When chalcopyrite GaAs₀.₅P₀.₅ is calculated with HSE, the calculated band gap is 2.06 eV. Experiment gives GaAs0.5P0.5 (alloy, F-43m) a band gap of 2.0 eV (300 K). We ran r²SCAN on Ce6Mg23Sn (Fm-3m) and found that its calculated band gap is 0.00 eV.